First-principles data

Q: What does DD-r2SCANH with spin-orbit coupling give for monoclinic Ba2CaTaO5(OH) in Cm?
A: The Eg^dir − Eg (DD-r2SCANH) is 0.05 eV.

Q: What does r²SCAN give for Mg3Ag12Hg3Ga2 in R32?
A: The average volume per atom is 18.2 Å³/atom.

Task: estimate the GGA-PBEsol result for tetragonal ordered Ge0.25Si0.75 in I-42d (temperature: 300).
Answer: phonon thermal conductivity κph in the best heat-conducting direction at 300 K (Boltzmann transport, PBEsol functional) 59.59 W/m-K, PBEsol Boltzmann-transport lattice thermal conductivity κl along the lowest-κ direction at 300 K 54.54 W/m-K, lattice thermal conductivity anisotropy κ_max/κ_min at 300 K (PBEsol, BTE) 1.09, κl,avg (300 K, isotopically pure, BTE, PBEsol) 62.24 W/m-K, mean frequency-normalised phonon broadening at 300 K from Boltzmann transport with the PBEsol functional 0.4 % and Λ50 (PBEsol phonon BTE, 300 K) 1126.3 nm

Task: estimate the HSE result for monoclinic TlCuZrTe3 in P2_1/m.
Answer: calculated minimum direct band gap 0.77 eV

Q: What does r²SCAN give for monoclinic NbO2(OCN) in P2_1?
A: The high-frequency dielectric constant is 3.72.

Task: estimate the linear response in r2SCAN result for cubic BaLa3Bi4 in Pm-3m.
Answer: electron-phonon coupling constant λ (r2SCAN) 0.28

Task: estimate the r²SCAN result for orthorhombic RbLiCoH5 in Pmmm.
Answer: heat of formation -0.19 eV per atom

Task: estimate the the Hubbard-I limit (on PBEsol, with multiplets scaled to measurement) result for cubic YbGa3 in Pm-3m.
Answer: f-ion valence in the Hubbard-I approximation 3 and Hubbard-I excitation energy for fⁿ → fⁿ⁺¹ + valence-band hole 0.7 eV

Q: What does r²SCAN give for YTeCl in Pmmn?
A: The average volume per atom is 34.5 Å³/atom.

Q: What does r²SCAN give for TlReO4 in I-42m?
A: The magnetic moment is 0.00 Bohr magnetons per atom.

Task: estimate the r²SCAN result for orthorhombic LiCaGe2 in Pnma.
Answer: RMS Fermi velocity vF,rms 4.39 10⁵ m/s and plasma frequency anisotropy ωp,max/ωp,min 1.83

Task: estimate the r²SCAN result for monoclinic Li3Sb(BO3)2 in P2_1/c (remark: without LO-TO splitting).
Answer: maximum zone-center phonon frequency (no LO-TO splitting) 1295 cm⁻¹